At the r²SCAN level, the (118) surface of CuB4As3S2 (space group I-4m2) shows a surface energy of 1.03 J/m².
According to r²SCAN, LuNiO3 (space group Pnma) has a largest atomic moment of 0.94 μB, a magnetisation of 0.23 T, a size of the spin polarisation at Fermi level of 100 % and a lead of parallel spins over the best other order of 31 meV per magnetic atom. In the lab, LuNiO3 (Pnma) shows an ordered moment of 1.4 μB (for Ni, the larger of two Ni sites' moments, at 2 K, by neutron diffraction, on a powder).
At the r²SCAN level, Ca₆FeN₅ (space group P6₃/mcm, No. 193) shows a calculated band gap of 0.38 eV.
At the AMSET without the carriers' screening of phonons (r2SCAN's bands fitted to HSE06's, with spin-orbit coupling) level, Hg₃ZnS₄ (space group I4̄2m, No. 121) (temperature: 600, bands: hse06, carriers: holes, doping: 19) shows a Seebeck coefficient with 10¹⁹ holes per cm³ at 600 K by AMSET of 476 μV/K, a peak power factor with holes at 600 K by AMSET of 15.8 μW/(cm K²), a peak power factor with holes at 600 K by AMSET along the best axis of 16.0 μW/(cm K²), a ratio of the best axis's peak power factor with holes at 600 K by AMSET to the worst axis's at that doping of 1.0 and a peak figure of merit with holes at 600 K for an assumed lattice of 0.58.